Computed values

HSEsol run on Cs2F6Sn (P-3m1) finished: calculated least direct gap = 8.14 eV, density = 4.86 g/cm³
DFT-HSE06 run on Cl4CsGa (I41/a) finished: calculated least direct gap = 5.88 eV
r2SCAN+U run on MgCrO3 (P-1) finished: calculated least direct gap = 0.72 eV
DFT-PBE run on Cs2LiO4V (Cmc21) finished: calculated least direct gap = 3.98 eV
DFT-HSE06 run on Br2InK (P4/mmm) finished: calculated least direct gap = 2.12 eV
DFT-HSE06 run on AcNaSe2 (P-3m1) finished: calculated least direct gap = 3.38 eV
DFT-HSE06 run on CuIrS3 (Pmma) finished: calculated least direct gap = 1.43 eV
HSE06+D3 run on BeCu2I4 (I-4) finished: calculated least direct gap = 3.88 eV, density = 5.58 g/cm³, energy above competing phases = -6 meV/atom
r2SCAN+rVV10 run on Cl5Rb3V (P63/mcm) finished: calculated least direct gap = 2.76 eV
DFT-r2SCAN run on CdAuF7 (P-1) finished: calculated least direct gap = 2.22 eV
r2SCAN+U+rVV10 run on AlMn4Na5O10 (C2/m) finished: calculated least direct gap = 2.21 eV
DFT-HSE06 run on BiP2S6Tl (P21) finished: calculated least direct gap = 2.50 eV; vs measured: band gap 1.81 eV (optical)
DFT-HSE06 run on KP2S6Y (P21) finished: calculated least direct gap = 3.65 eV
DFT-r2SCAN run on CrLi3MnP2 (Pmm2) finished: calculated least direct gap = 0.54 eV
r2SCAN+rVV10 run on Fe3H6NaO14S2 (R-3m) finished: calculated least direct gap = 1.25 eV
DFT-HSE06 run on Cs4AuSbCl10 (P4/mmm) finished: calculated least direct gap = 0.40 eV